DFT results

- Heusler InNi2Mg: MS-PBEl DOS near EF (about ±0.2 eV) 0.630 states/eV per atom, ⟨vF⟩ 5.364 10⁵ m/s
- Mg3N2 in P6_3/mmc, biaxially strained by +1% in the (0001) plane: r²SCAN average volume per atom 13 Å³ per atom
- Ga6Sr4O12Te in I-43m: r²SCAN (remark: doubtful) harmonic mean of the directional hole effective masses 6.017 m₀
- GaIn3N2As2 in Cm: r2SCAN+SOC average volume per atom 20 Å³ per atom
- AgYSe2 in P2/m: HSE06 theoretical direct band gap 2.525 eV
- MoNbGe4 in C2/m: SevenNet-0 (machine-learned potential) bulk elastic modulus 148 GPa
- ZrMgTeO6 in P312, biaxially strained by +2% in the (11-20) plane: PBEsol (remark: without LO-TO splitting) maximum zone-center phonon frequency (no LO-TO splitting) 646 cm-1
- tetragonal TiBaO3, biaxially strained by -2.4% in the (110) plane: HISS+SOC theoretical direct band gap 4.145 eV [measured: unstrained TiBaO3 (P4mm): smallest direct gap 3.05 eV (298 K, optical absorption)]
- AgRh in P-3m1: rSCAN DOS near EF (about ±0.2 eV) 1.079 states/eV per atom, ⟨vF⟩ 3.494 10⁵ m/s
- CaBaF4 in Cmcm: r²SCAN theoretical direct band gap 6.730 eV
- TaIrO4 in I4_1md: SevenNet-l3i5 (machine-learned potential) formation enthalpy -1.8 eV atom⁻¹
- AgAuCs4As2 in C2/m: r2SCAN+D3(BJ)-ATM average volume per atom 36 Å³ per atom
- Cu3RbSSe in P3m1, in the CsCu3SSe lattice: r²SCAN average nearest-neighbor distance ⟨dNN⟩ 2.420 Å, ⟨d⟩ from the Rb site to its 6 NNs 3.594 Å
- AcRbTe2 in P6_3/mmc: HSE06 formation enthalpy -1.7 eV atom⁻¹
- Co3SiAl2 in P4/mmm: HSE12 (remark: doubtful) second-order elastic constant C44 123.3 GPa, Hill-averaged Poisson ratio 0.199, longitudinal wave velocity of the polycrystalline aggregate 6.771 km s⁻¹, transverse elastic wave velocity in the polycrystal 4.153 km s⁻¹, Debye temperature ΘD from the average sound velocity 611.3 K
- Zn4Se3SF4 in P1: r²SCAN formation enthalpy -1.5 eV atom⁻¹
- ZnSc2O4 in R3m: MACE-MPA-0 (machine-learned potential) lowest zone-centre optic mode frequency (negative when imaginary) 89.86 cm-1
- PtRu2Y3 in P4/mmm, in the Y3Ru2Ni lattice: rMGGAC DOS near EF (about ±0.2 eV) 0.378 states/eV per atom
- CsRb3Se2 in P-4m2: r²SCAN harmonic mean of the directional hole effective masses 2.278 m₀
- AlInCaTe4 in P4/nbm: PBEsol harmonic mean of the directional hole effective masses 0.460 m₀, GH 15.47 GPa, VRH-averaged elastic modulus E 39.16 GPa, second-order elastic constant C11 40.86 GPa, second-order elastic constant C12 22.65 GPa, second-order elastic constant C13 14.02 GPa
- HfGe in P6_3/mmc, initially wurtzite: PBEsol (remark: doubtful) ⟨vF⟩ 4.883 10⁵ m/s
- Na3InI3Cl3 in P1: LDA (remark: doubtful: it includes the strain energy of another functional's geometry) enthalpy of mixing ΔH_mix from the R-3 end members Na3InCl6 and Na3InI6 12.40 meV atom⁻¹
- GaAu in Pnma: HSE06 (remark: doubtful: it relaxed to a cell whose proportions differ from the given one's by over 8%) average volume per atom 18 Å³ per atom [measured: volume 17.14 Å³/atom (diffraction)]
- WPt3 in I4/mmm, at 5 GPa: r²SCAN DOS near EF (about ±0.2 eV) 0.635 states/eV per atom, ⟨vF⟩ 4.552 10⁵ m/s
- PbMg2S3 in P-3m1: LDA average volume per atom 20 Å³ per atom
- GaAlIn4N6 in Pm, +2% [100] uniaxial strain: LDA theoretical VBM–CBM gap 0.2 eV
- CuMnAs in P4/nmm: HSE12 (remark: not the ground state; doubtful: it relaxed to a cell whose proportions differ from the given one's by over 8%) theoretical VBM–CBM gap 0.0 eV
- Ga2AlAs2Sb in P3m1: PBEsol (remark: without LO-TO splitting) maximum zone-center phonon frequency (no LO-TO splitting) 361 cm-1
- Hf3ZrS8 in P2/m: HSE06 theoretical VBM–CBM gap 1.3 eV
- ceria (CeO2), [001]–[110] shear strain: +4.5%: PBEsol theoretical direct band gap 2.057 eV [measured: unstrained CeO2 (cubic fluorite, Fm-3m): smallest direct gap 3.27 eV (powder, UV-vis absorption)]
- Be4Se3O in P-43m: r²SCAN average volume per atom 14 Å³ per atom
- Ga2SiTe in I-42d: PBEsol bulk elastic modulus 57 GPa